Simulation summary

Task: estimate the AM05 result for the (010) surface plane of Zr3C2O [C2/m] (4.9 Å thick layer).
Answer: electron work function 2.57 eV

Q: What does PBEsol give for Te substituting for Ge in B20 RuGe [P213] (1 in 16) (remark: doubtful: the moment doesn't fit the electron count, so bands are partly filled on this k-mesh)?
A: The net spin magnetic moment per cell is 1.294 μ_B and the highest spin magnetic moment among all atomic sites is 0.123 μ_B.

Task: estimate the HSE06 result for the Sr_Ba defect in BaYBSe4 [P2_1/m] (1 in every 8 substituted).
Answer: substitution energy 0.46 eV

Q: What does HSE06 give for a (101)-cut slab of PdAuAl4 (~14 Å slab cut parallel to {111} of the cubic parent structure, with Ga occupying the outermost Al sites) (remark: doubtful)?
A: The density of electronic states g(E) within roughly 0.2 eV on either side of the Fermi level is 0.381 states/eV per atom.

Task: estimate the PBEsol result for NaCl-type ThN.
Answer: cell volume per atom 16.8 A^3/atom
When it is measured, the volume is 17.01 Å³/atom (diffraction).

Task: estimate the TPSS result for Hf2As [P4/nmm] (remark: doubtful).
Answer: density of electronic states g(E) within roughly 0.4 eV on either side of the Fermi level 0.545 states/eV per atom

Q: What does PBEsol give for scheelite-type ZrSiO4?
A: The shear modulus (VRH average) is 110.0 GPa, the Young's modulus E in the Hill approximation is 286.8 GPa, the elastic modulus C11 is 436.9 GPa, the elastic modulus C12 is 193.3 GPa, the elastic modulus C13 is 153.8 GPa and the elastic modulus C33 is 342.2 GPa.
In the lab, ZrSiO4 (zircon, I41/amd) shows a shear modulus of 108.92 GPa (single crystal, 298 K, Hill average from single-crystal elastic constants, ultrasonic pulse) and a Young's modulus of 226 GPa (ceramic, sintered product).

Task: estimate the PBEsol result for the (110) surface of TaPt [P4/nmm] (9.4 Å film).
Answer: computed electronic band gap 0.00 eV
Experiment gives bulk TaPt (phase not stated) a band gap of 0 eV (a metal, no gap).

Task: estimate the HSE06 result for the (100) surface of Sc4AsS3 [I4/mmm] (10.4 Å film) (remark: doubtful: it includes the strain energy of another functional's geometry).
Answer: surface energy per unit area 0.60 J/m2

Q: What does PBEsol give for BaPd2InAl [Cmme]?
A: The density of electronic states g(E) within roughly 0.4 eV on either side of the Fermi level is 0.530 states/eV per atom.

Task: estimate the BLYP result for AgIn3P2Te2 [P-4m2] (remark: doubtful: it includes the strain energy of another functional's geometry).
Answer: formation energy per atom -0.27 eV per atom

Task: estimate the HISS result for an isolated sheet of As2Se3 [P-3m1] (3-layer).
Answer: electron band mass 0.11 m_e

Task: estimate the r2SCAN result for the In_Cr (q = 0) defect in CrIn2Se4 [Imma] (28-atom cell, μi = μi(pure element)).
Answer: formation energy 0.68 eV

Q: What does HSE06 give for the K_La defect in Mg2LaAg [F-43m] (1 in every 8 substituted)?
A: The substitution energy is 2.20 eV.

Task: estimate the r2SCAN result for WRu2Ga [P4/mmm].
Answer: density of electronic states g(E) within roughly 0.2 eV on either side of the Fermi level 0.573 states/eV per atom and avg. Fermi velocity vF 5.035 10⁵ m/s

Task: estimate the LDA result for the (100) surface plane of Cr3Rh4 [I4/mmm] (3.9 Å thick layer).
Answer: density of electronic states g(E) within roughly 0.2 eV on either side of the Fermi level 1.574 states/eV per atom

Task: estimate the r2SCAN result for SnSiO4 [Pc].
Answer: volumetric mass density 3.326 g/cc, ⟨dNN⟩ 1.727 Å, cell parameter a 5.338 Å, cell length b 7.632 Å, cell length c 5.167 Å and β (conventional cell) 90.66 degrees

Q: What does HSE06 give for N substituting for Te in Zr5Te4 [I4/m] (1 in 12)?
A: The density of electronic states g(E) within roughly 0.4 eV on either side of the Fermi level is 0.486 states/eV per atom.

Q: What does HSE06 give for the (111) surface plane of WMo [Fd-3m] (7.3 Å thick layer) (remark: doubtful: it includes the strain energy of another functional's geometry)?
A: The surface energy per unit area is 4.00 J/m2.

Q: What does HSE06 give for Ga5Al2As2Sb5 [P1]?
A: The computed largest gap near EF is 0.827 eV and the computed E_gap (HOMO-LUMO) is 0.827 eV.

Task: estimate the PBEsol result for RhPt2Ni2Al5 [P4/mmm].
Answer: density of electronic states g(E) within roughly 0.2 eV on either side of the Fermi level 0.372 states/eV per atom

Q: What does HISS give for W5As4 [I4/m]?
A: The density of electronic states g(E) within roughly 0.2 eV on either side of the Fermi level is 0.285 states/eV per atom.

Q: What does PBEsol give for HoMn2Si2 [I4/mmm]?
A: The density of electronic states g(E) within roughly 0.4 eV on either side of the Fermi level is 1.411 states/eV per atom, the spin polarization around the Fermi energy is -61.70 % and the highest spin magnetic moment among all atomic sites is 3.681 μ_B.

Task: estimate the PET-MAD-S 1.6 (machine-learned potential) result for Zr2NbTi3Ge2Si [Amm2].
Answer: shear modulus (VRH average) 72.56 GPa, Young's modulus E in the Hill approximation 182.5 GPa, Γ-point frequency of the computational cell's topmost phonon branch 432.3 1/cm, mixing energy relative to Zr3Ti3Ge2Si and Nb3Ti3Ge2Si in the P-62m structure 5.407 meV/atom, Poisson's ratio (Voigt–Reuss–Hill average) 0.258 and longitudinal wave velocity of the polycrystalline aggregate 5.954 km/s